DFT results

[SevenNet-0 (machine-learned potential)] zinc sulphide (No. 156), Se atom occupying a S lattice site (Se_{S}), 1 out of 18: substitutional energy = 0.25 eV
[GGA-PBEsol] BaPbGe2O6 (P4/mmm), Al substituting for Ge, 25% Al: lattice constant a = 5.471 Å, unit cell dimension c = 3.879 Å, avg. dopant–NN distance (6 neighbors) = 1.963 Å, lattice volume change on a per-atom basis = -0.657 %
[r²SCAN] ordered Hf0.5Ti0.5C (No. 166), neutral vacant Hf site (Va_{Hf}), simulation box of 28 atoms: electronic DOS in a window of about ±0.4 eV centered on the Fermi energy = 0.268 states/eV per atom
[r²SCAN] TiSnO4 (Cmmm): computed max. energy gap near E_F = 2.174 eV, computed HOMO-LUMO gap = 2.174 eV
[GGA-PBE] ordered In0.5Ga0.5P0.5As0.5 (No. 156), neutral Ga-on-In antisite defect (Ga_{In}), simulation box of 36 atoms: average outward displacement of the defect's nearest neighbors = -0.134 Å, largest atomic shift in the host crystal = 0.137 Å
[TPSS] Sr2FeH6(111) (No. 225), 17.2 Å thick layer (remark: doubtful): computed band gap E_g = 1.51 eV
[GGA-PBEsol] CoAl2 (No. 164), Ga atom occupying an Al lattice site (Ga_{Al}), 12.5% Ga-doped: lattice constant a = 2.758 Å, unit cell dimension c = 6.060 Å, avg. dopant–NN distance (3 neighbors) = 2.449 Å, lattice volume change on a per-atom basis = -0.014 %
[r²SCAN] MnHfO3 (No. 161): highest spin moment of any atom = 3.983 μB
[DFT-LDA] RuCuAl4 (R-3m), Zn substituting for Al (10-fold site), 25% Zn: lattice constant a = 4.020 Å, unit cell dimension c = 20.29 Å, avg. dopant–NN distance (10 neighbors) = 2.707 Å, lattice volume change on a per-atom basis = -0.480 %
[r2SCAN+rVV10] BP (Fmm2), sheet, 2 layers: computed smallest direct gap = 0.871 eV; vs measured: BP (F-43m): smallest direct gap = 4.25 eV (film, photo- and electroreflectance)
[PET-OMAD-S (machine-learned potential)] CdHgZn2S4 (P3m1): cell volume per atom = 22.0 Å3/atom
[GGA-PBE] Ge2SiN4 (Cc), neutral N vacancy (site 3 of 4), 28-atom cell: computed max. energy gap near E_F = 0.752 eV, computed HOMO-LUMO gap = 0.000 eV
[GGA-PBEsol] Ti3CN2 (Cmmm), (010) surface, 19.1 Å film: surface formation energy = 1.70 J/m2
[GFN1-xTB (tight binding)] ordered Ge0.375Si0.625 (No. 25), neutral vacant Ge site (Va_{Ge}) (site 1 of 2), +1.5% biaxial strain in the (001) plane, 32-atom supercell: computed HOMO-LUMO gap = 0.000 eV
[GGA-PBEsol] Zr2CN (No. 129), neutral interstitial C (C_{i}), simulation box of 32 atoms: largest atomic shift in the host crystal = 0.341 Å
[GGA-PBE] ordered Sn0.5Ge0.5O2(010) (No. 14), 7.4 Å thick layer: computed smallest direct gap = 1.075 eV
[r²SCAN] BN, Si substituting for B in a sheet, 6.25% Si: net μ_spin per cell = 1 μB, highest spin moment of any atom = 0.099 μB
[PBE+D3(BJ)] TaMoS4 (No. 187), I atom occupying a S lattice site (I_{S}) (next to 3 Ta), 1 out of 16: substitutional energy = 0.60 eV
[DFT-LDA] MoSTe (No. 160), two-dimensional structure, layer count 2 (remark: doubtful): electron affinity = 6.02 eV
[GGA-PBE] IrCoGeSi(100) (No. 4), 13.9 Å thick layer: vacuum work function = 4.54 eV
[GGA-PBEsol] Ni2GeSi (P21/m), (010) surface, 8.4 Å film: mean nearest-neighbor separation = 2.263 Å, vertical distance between the film's topmost and bottommost nuclei = 6.898 Å, minimum interatomic distance = 2.223 Å
[GGA-PBEsol] ZnTe (F-43m), neutral H interstitial, 32-atom cell: largest atomic shift in the host crystal = 1.076 Å
[PBE0@PBE] CaPbTe2(11-20) (No. 166), 4.5 Å thick layer: computed smallest direct gap = 3.718 eV
[DFT-LDA] HfTi2VO8 (No. 65), neutral vacant O site (Va_{O}) (next to 2 Ti and 1 V), simulation box of 24 atoms (remark: doubtful): electronic DOS in a window of about ±0.4 eV centered on the Fermi energy = 0.399 states/eV per atom, spin polarisation near the Fermi level = 62.78 %, highest spin moment of any atom = 1.458 μB
[GGA-PBEsol] monoclinic nickel tungstate: minimum interatomic distance = 1.811 Å
[GGA-PBE] IrO2 (P42/mnm), neutral H interstitial, under +0.75% of biaxial strain in the (001) plane, 24-atom cell: electronic DOS in a window of about ±0.4 eV centered on the Fermi energy = 0.444 states/eV per atom
[PBE+D3(BJ)] 2H β-gallium selenide, two-dimensional structure, layer count 4: computed smallest direct gap = 1.165 eV; vs measured: bulk GaSe (P63/mmc): smallest direct gap = 1.97 eV (powder, diffuse reflectance)
[AM05] AgCuIn4(100) (No. 97), 10.2 Å thick layer: electronic DOS in a window of about ±0.2 eV centered on the Fermi energy = 0.443 states/eV per atom
[optB88-vdW] HfPt2Se2S3Te (No. 8): ΔH_f = -0.77 eV per atom
[PBE+D3(BJ)] BiInSe3 (R3m), sheet, 2 layers (remark: doubtful): VBM depth below vacuum = 5.29 eV
[PW91] TaMo5(010) (No. 65), 20.2 Å thick layer: vacuum work function = 4.23 eV
[PBE+D3] ordered Cd0.5Zn0.5S0.2Te0.8 (No. 1): computed max. energy gap near E_F = 0.347 eV, computed HOMO-LUMO gap = 0.347 eV